Calculated properties

r²SCAN+rVV10 predicts that CrS6Sb2 (space group C2/m) (at a temperature of 600 K) (remark: metallic, and in good metals electrons carry most of the heat; the lattice part leaves out scattering by electrons, so may be too high) has a grain-interior phonon thermal conductivity parallel to a at 100 nm grain size of 1.6 W/m·K, a lattice thermal conductivity κL of an individual 100 nm crystallite along the b axis of 3.9 W/m·K and a lattice thermal conductivity κL of an individual 100 nm crystallite along the c axis of 1.3 W/m·K. r²SCAN+rVV10 gives AgLa3Se7Sn (space group P63) (at a temperature of 300 K) a frequency below which phonons contribute 50% of κL of 31 cm-1 and a frequency below which phonons contribute 90% of κL of 75 cm-1. r2SCAN predicts that O3Sr2Zn (space group Pnma) (at a temperature of 600 K) has a lattice thermal conductivity of 2.2 W/m·K, a lattice thermal conductivity κ_pure of isotopically pure material of 2.2 W/m·K, a phonon thermal conductivity for a grain size of 100 nm of 1.9 W/m·K, a lattice contribution to the thermal diffusivity of 0.80 mm²/s, a constant-volume heat capacity of 2.73 MJ/(m³ K) and a heat-capacity-weighted anharmonic linewidth (% of frequency) of 5.6. r²SCAN + SOC predicts that holes in sodalite-type Mg4N12P6S (remark: The holes are so heavy that they may hop rather than move in bands, which the calculation assumes) has a Seebeck coefficient S at T = 900 K and doping concentration 1e+18 cm⁻³ of 877 μV K⁻¹, a Seebeck coefficient S at T = 900 K and doping concentration 1e+19 cm⁻³ of 679 μV K⁻¹, a Seebeck coefficient S at T = 900 K and doping concentration 1e+20 cm⁻³ of 480 μV K⁻¹ and a Seebeck coefficient S at T = 900 K and doping concentration 1e+21 cm⁻³ of 281 μV K⁻¹. r²SCAN+U predicts that AsFeO6V (space group P42nm) has a phonon free energy at 50 K of 78 meV/atom, a phonon free energy at 100 K of 77 meV/atom, a phonon free energy at 200 K of 72 meV/atom, a phonon free energy at 298 K of 60 meV/atom, a phonon free energy at 600 K of -10 meV/atom and a phonon free energy at 1000 K of -157 meV/atom. r²SCAN+rVV10 gives Sc2Te3 (space group C2/m) an rms vibrational amplitude of scandium along a single axis at T = 0 K of 0.050 Å and an rms vibrational amplitude of tellurium along a single axis at T = 0 K of 0.039 Å. r2SCAN predicts that scheelite-type CrO4Sr has a static dielectric constant κ of 10.7. r2SCAN predicts that CsCl-type ScZn has a phonon free energy at 50 K of 28 meV/atom, a phonon free energy at 100 K of 24 meV/atom, a phonon free energy at 200 K of 4 meV/atom, a phonon free energy at 298 K of -27 meV/atom, a phonon free energy at 600 K of -167 meV/atom and a phonon free energy at 1000 K of -411 meV/atom. r²SCAN+rVV10 and r²SCAN predicts that SSr4Te3 (space group P2/c) has a strongest IR peak position of 160 cm-1, an IIR of the strongest band of 329 km/mol, a total integrated IR intensity of 1721 km/mol and a highest LO frequency of the IR-active modes of 214 cm-1. HSE06 + SOC gives holes in ordered BaZr0.5Ti0.5N2 (space group P4mm) a maximum PF/τ at 300 K of 26 ×10¹⁰ W/(m K² s), a maximum PF/τ at 600 K of 64 ×10¹⁰ W/(m K² s) and a maximum PF/τ at 900 K of 96 ×10¹⁰ W/(m K² s). r2SCAN gives weberite-type O7Sm3Ta (space group C2221) a frequency of the strongest Raman-active phonon of 771 cm-1, a percentage of the total Raman spectral area in the strongest line of 17, a scattering efficiency per unit path length and solid angle of the strongest Raman peak of 100 ×10⁻⁹ per cm per sr, a summed Raman efficiency ΣS_i (all peaks) of 610 ×10⁻⁹ per cm per sr and an average ion-clamped dielectric constant of 4.31. HSE06 + SOC gives electrons in La2O5S2Zr2 (space group I4/mmm) a maximum PF/τ at 300 K of 4.9 ×10¹⁰ W/(m K² s), a maximum PF/τ at 600 K of 12 ×10¹⁰ W/(m K² s) and a maximum PF/τ at 900 K of 21 ×10¹⁰ W/(m K² s). HSE06 + SOC gives holes in BN (space group F-43m) a Seebeck coefficient S at T = 900 K and doping concentration 1e+18 cm⁻³ of 729 μV K⁻¹, a Seebeck coefficient S at T = 900 K and doping concentration 1e+19 cm⁻³ of 531 μV K⁻¹, a Seebeck coefficient S at T = 900 K and doping concentration 1e+20 cm⁻³ of 334 μV K⁻¹ and a Seebeck coefficient S at T = 900 K and doping concentration 1e+21 cm⁻³ of 151 μV K⁻¹. r2SCAN predicts that LuCoC2 (space group Amm2) has a ħω_ph at 50% of cumulative ρ(77 K) of 15 meV. r2SCAN predicts that ZrIr (space group Cmcm) has a NN Zr–Ir separation of 2.70 Å. r²SCAN+rVV10 gives Ba4Sb4Sn (space group P42/nmc) an rms vibrational amplitude of barium in the c direction at 298 K of 0.130 Å, a √⟨u_⊥c²⟩ of Ba at 298 K of 0.123 Å, an rms vibrational amplitude of tin in the c direction at 298 K of 0.104 Å, a √⟨u_⊥c²⟩ of Sn at 298 K of 0.110 Å, an rms vibrational amplitude of antimony in the c direction at 298 K of 0.128 Å and a √⟨u_⊥c²⟩ of Sb at 298 K of 0.120 Å. r²SCAN + SOC gives electrons in KHSeO3 (space group P-1) a Seebeck coefficient S at T = 900 K and doping concentration 1e+18 cm⁻³ of -757 μV K⁻¹, a Seebeck coefficient S at T = 900 K and doping concentration 1e+19 cm⁻³ of -559 μV K⁻¹, a Seebeck coefficient S at T = 900 K and doping concentration 1e+20 cm⁻³ of -361 μV K⁻¹ and a Seebeck coefficient S at T = 900 K and doping concentration 1e+21 cm⁻³ of -172 μV K⁻¹. As measured, HfSi2 (Cmcm) has a plasma energy of 1.5 eV (Drude parameters from optical data collated by Nava et al.). PBEsol + SOC predicts that C49 HfSi2 has an ωp of 3.7 eV, an rms Fermi velocity of 0.62 ×10⁶ m/s, an electron–phonon coupling-weighted log-average phonon energy ħω_log of 24 meV, an Allen–Dynes root-mean-square phonon frequency ω2 of 30 meV, a λ⟨ω²⟩ of 200 meV² and a phonon energy at 50% of the integrated e-ph coupling strength λ of 25 meV. r2SCAN predicts that Bi2Ca2O2S3 (space group C2/m) has a max. phonon frequency of 573 cm-1, a highest LO phonon frequency at Γ of 573 cm-1, an average phonon frequency ⟨ω⟩ of 206 cm-1, a TD derived from the average phonon frequency of 396 K, a largest phonon DOS gap of 56 cm-1 and a vibrational zero-point energy of 38.4 meV/atom. r2SCAN gives Sc3InN2 (space group P63/mmc) a resistivity at 300 K with current parallel to a of 12 μΩ-cm and a ρ (I ∥ c) at 300 K of 190 μΩ-cm. r2SCAN gives Pt2RhSn (space group P4/mmm) a room-temperature resistivity of 45.0 μΩ-cm. r²SCAN+U predicts that AlGa2O6V (space group C2/c) has an rms vibrational amplitude of gallium along a single axis at T = 298 K of 0.062 Å, an rms vibrational amplitude of aluminum along a single axis at T = 298 K of 0.061 Å, an rms vibrational amplitude of vanadium along a single axis at T = 298 K of 0.058 Å and an rms vibrational amplitude of oxygen along a single axis at T = 298 K of 0.069 Å. r2SCAN predicts that O3PbRb2 (space group Cmc21) has a high-frequency dielectric constant ε∞ of 3.45, a lattice contribution to the static dielectric constant of 6.06, an optical index n of 1.86, a birefringence of 0.231, a sub-gap reflectivity R of 0.090 and an electronic polarizability volume of 13.1 Å³ per formula unit. HSE06 + SOC predicts that ordered InSe0.5S0.5 (space group R3m) has a thermopower S (undoped, T = 300 K) of -56 μV K⁻¹, a thermopower S (undoped, T = 600 K) of -54 μV K⁻¹ and a thermopower S (undoped, T = 900 K) of -67 μV K⁻¹.